{"formula": "In3Ga2Al3As8", "sg": "P222", "case": "neutral In vacancy (site 2 of 3), 32-atom cell", "xc": "HSE06 hybrid DFT", "theoretical width of the largest electronic gap close to E_F [eV]": 1.018, "theoretical HOMO-LUMO energy gap ΔE_HL [eV]": 0.000}
{"formula": "Ga1 Rh1 Se3", "case": "V_Se^0 (next to 1 Ga and 3 Rh) in a sheet, 20-atom host supercell", "xc": "r2SCAN meta-GGA", "theoretical width of the largest electronic gap close to E_F [eV]": 0.818, "theoretical HOMO-LUMO energy gap ΔE_HL [eV]": 0.818}
{"formula": "monoclinic Ca1 K2 O4 Sn1", "sg": "P2/m", "case": "Cl_O (next to 1 Ca and 2 Sn), 1 out of 16", "xc": "HSE06 hybrid DFT", "theoretical width of the largest electronic gap close to E_F [eV]": 3.163, "theoretical HOMO-LUMO energy gap ΔE_HL [eV]": 0.000}
{"formula": "rhombohedral Cl3 Cs1 Yb1", "sg": "R-3m", "case": "K_Cs, 1 out of 7", "xc": "HISS+SOC", "theoretical width of the largest electronic gap close to E_F [eV]": 2.978, "theoretical HOMO-LUMO energy gap ΔE_HL [eV]": 2.978}
{"formula": "rhombohedral Ba2BiTaO6", "case": "Zr_Ta, 1 out of 4", "xc": "HSE06 hybrid DFT", "theoretical width of the largest electronic gap close to E_F [eV]": 3.120, "theoretical HOMO-LUMO energy gap ΔE_HL [eV]": 0.000, "observed": "Ba2BiTaO6 (R-3): band gap 3.2 eV (film, 40 nm, optical absorption)"}
{"formula": "rhombohedral F6 Mg1 Ti1", "sg": "R-3", "case": "Zr_Ti, 1 out of 4", "xc": "DD-r2SCANH", "theoretical width of the largest electronic gap close to E_F [eV]": 10.67, "theoretical HOMO-LUMO energy gap ΔE_HL [eV]": 10.67}
{"formula": "orthorhombic Al2 As3 In1", "sg": "Pmn21", "case": "Sn_In, 1 out of 4", "xc": "DFT (PBEsol)", "theoretical width of the largest electronic gap close to E_F [eV]": 0.513, "theoretical HOMO-LUMO energy gap ΔE_HL [eV]": 0.000}
{"formula": "monoclinic Ca1 Ga4 O7", "sg": "C2/c", "xc": "HSE06 hybrid DFT", "theoretical width of the largest electronic gap close to E_F [eV]": 4.483, "theoretical HOMO-LUMO energy gap ΔE_HL [eV]": 4.483}
{"formula": "cubic Co1 Nb1 Si1", "sg": "F-43m", "case": "Ni_Co, 1 out of 16", "xc": "HSE06 hybrid DFT", "theoretical width of the largest electronic gap close to E_F [eV]": 1.519, "theoretical HOMO-LUMO energy gap ΔE_HL [eV]": 0.000}
{"formula": "trigonal Mg1 S3 Te3 Zn5", "sg": "P3m1", "xc": "r2SCAN+D4", "theoretical width of the largest electronic gap close to E_F [eV]": 0.689, "theoretical HOMO-LUMO energy gap ΔE_HL [eV]": 0.689}
{"formula": "rhombohedral Ca1 O3 Sn1", "sg": "R-3", "case": "Mg_Ca, 1 out of 14", "xc": "AM05", "theoretical width of the largest electronic gap close to E_F [eV]": 3.144, "theoretical HOMO-LUMO energy gap ΔE_HL [eV]": 3.144, "observed": "undoped Ca1 O3 Sn1 (R-3): band gap 4.4 eV (powder, optical absorption)"}
{"formula": "tetragonal Al2 As7 B3 Ga2", "sg": "I-4m2", "xc": "DD-r2SCANH", "theoretical width of the largest electronic gap close to E_F [eV]": 1.418, "theoretical HOMO-LUMO energy gap ΔE_HL [eV]": 1.418}
{"formula": "rhombohedral Al6 Ge5", "sg": "R-3c", "xc": "MN15-L", "theoretical width of the largest electronic gap close to E_F [eV]": 0.933, "theoretical HOMO-LUMO energy gap ΔE_HL [eV]": 0.933}
{"formula": "trigonal O6 Pb1 Sr1 Te1", "sg": "P312", "xc": "HSE06 hybrid DFT", "theoretical width of the largest electronic gap close to E_F [eV]": 3.482, "theoretical HOMO-LUMO energy gap ΔE_HL [eV]": 3.482}
{"formula": "SrUSe2O8", "sg": "P-1", "case": "S substituting for O (site 5 of 8), 1 in 16", "xc": "HSE06 hybrid DFT", "theoretical width of the largest electronic gap close to E_F [eV]": 3.540, "theoretical HOMO-LUMO energy gap ΔE_HL [eV]": 3.540}
{"formula": "orthorhombic Cd1 Fr2 Te2", "sg": "Ibam", "case": "Se_Te, 1 out of 12", "xc": "DD-r2SCANH", "theoretical width of the largest electronic gap close to E_F [eV]": 3.012, "theoretical HOMO-LUMO energy gap ΔE_HL [eV]": 3.012}
{"formula": "monoclinic As3 Sr2 Zn2", "sg": "C2/m", "case": "Ga_Zn (site 1 of 2), 1 out of 12", "xc": "HSE06 hybrid DFT", "theoretical width of the largest electronic gap close to E_F [eV]": 0.487, "theoretical HOMO-LUMO energy gap ΔE_HL [eV]": 0.000}
{"formula": "Al1 As1", "case": "Ir_Al, 1 out of 27", "xc": "SOGGA11", "remark": "doubtful", "theoretical width of the largest electronic gap close to E_F [eV]": 0.253, "observed": "undoped Al1 As1 (zinc blende, F-43m): band gap 2.1 eV (photoresponse of surface barrier contact)"}
{"formula": "tetragonal Ge3 In2 Mg3 N8", "sg": "P-4", "case": "Na_Mg (site 1 of 2), 1 out of 6", "xc": "HSE06 hybrid DFT", "theoretical width of the largest electronic gap close to E_F [eV]": 1.757, "theoretical HOMO-LUMO energy gap ΔE_HL [eV]": 1.757, "net spin magnetisation per cell [Bohr magnetons]": 1, "largest local magnetic moment (spin contribution) [Bohr magnetons]": 0.403}
{"formula": "stannite-type Cu2ZnGeTe4", "case": "Hg_Cu, 1 out of 8", "xc": "HSE06 hybrid DFT", "remark": "doubtful", "theoretical width of the largest electronic gap close to E_F [eV]": 0.260}
{"formula": "Cd5Hg3Te8", "sg": "Cm", "case": "Al substituting for Hg (site 3 of 3), 1 in 9", "xc": "r2SCAN+D3(BJ)", "remark": "doubtful", "theoretical width of the largest electronic gap close to E_F [eV]": 0.201}
{"formula": "triclinic Cd5 Hg1 Mg1 Te7", "sg": "P1", "xc": "EV93", "theoretical width of the largest electronic gap close to E_F [eV]": 1.156, "theoretical HOMO-LUMO energy gap ΔE_HL [eV]": 1.156}
{"formula": "GaAlS2Se", "sg": "Cm", "case": "Pb substituting for Al, 1 in 6", "xc": "HSE06 hybrid DFT", "theoretical width of the largest electronic gap close to E_F [eV]": 1.511, "theoretical HOMO-LUMO energy gap ΔE_HL [eV]": 0.516, "net spin magnetisation per cell [Bohr magnetons]": 1, "largest local magnetic moment (spin contribution) [Bohr magnetons]": 0.234}
{"formula": "Cs4Re6Se13", "sg": "C2/c", "xc": "r2SCAN meta-GGA", "theoretical width of the largest electronic gap close to E_F [eV]": 1.286, "theoretical HOMO-LUMO energy gap ΔE_HL [eV]": 1.286}
{"formula": "orthorhombic ordered CdSe0.5Te0.5", "sg": "Pmc21", "case": "S_Se, 1 out of 8", "xc": "GW (G0W0@r2SCAN)", "theoretical width of the largest electronic gap close to E_F [eV]": 1.278, "theoretical HOMO-LUMO energy gap ΔE_HL [eV]": 1.278}
{"formula": "orthorhombic B4 Ni1 O7", "sg": "Cmcm", "xc": "r2SCAN meta-GGA", "theoretical width of the largest electronic gap close to E_F [eV]": 2.567, "theoretical HOMO-LUMO energy gap ΔE_HL [eV]": 2.241}
{"formula": "Ge8SSe6Te", "sg": "Pm", "case": "Bi substituting for Ge (site 1 of 8), 1 in 16", "xc": "r2SCAN+rVV10", "theoretical width of the largest electronic gap close to E_F [eV]": 0.659, "theoretical HOMO-LUMO energy gap ΔE_HL [eV]": 0.000}
{"formula": "monoclinic ordered GaP0.25As0.75", "sg": "Pm", "case": "Ge_As (site 5 of 6), 1 out of 12", "xc": "HSE06 hybrid DFT", "theoretical width of the largest electronic gap close to E_F [eV]": 1.259, "theoretical HOMO-LUMO energy gap ΔE_HL [eV]": 0.000, "observed": "GaP0.25As0.75 (alloy, F-43m): band gap 1.72 eV (film, photoluminescence)"}
{"formula": "monoclinic O1 S2 Y2", "sg": "P21/c", "case": "As_S (5-fold site), 1 out of 16", "xc": "DD-RSH-CAM", "remark": "doubtful", "theoretical width of the largest electronic gap close to E_F [eV]": 1.943}
{"formula": "sinoite (Si2N2O)", "xc": "HISS", "theoretical width of the largest electronic gap close to E_F [eV]": 7.456, "theoretical HOMO-LUMO energy gap ΔE_HL [eV]": 7.456}
{"formula": "monoclinic At1 Ba1 H2", "sg": "Cm", "case": "At_i^0, 32-atom host supercell", "xc": "HSE06 hybrid DFT", "remark": "doubtful: the cell, or its vacuum, may be too small for this result", "theoretical width of the largest electronic gap close to E_F [eV]": 2.058, "theoretical HOMO-LUMO energy gap ΔE_HL [eV]": 0.000, "net spin magnetisation per cell [Bohr magnetons]": 0.000, "largest local magnetic moment (spin contribution) [Bohr magnetons]": 0.000}
{"formula": "orthorhombic ordered In1.5Al1.5BN4", "sg": "Cmm2", "case": "Pb_In (site 2 of 2), 1 out of 6", "xc": "r2SCANh", "remark": "doubtful: the run may have ended in a false, metastable or unconverged electronic or spin state", "theoretical width of the largest electronic gap close to E_F [eV]": 0.704, "theoretical HOMO-LUMO energy gap ΔE_HL [eV]": 0.000, "net spin magnetisation per cell [Bohr magnetons]": 0.000, "largest local magnetic moment (spin contribution) [Bohr magnetons]": 0.000}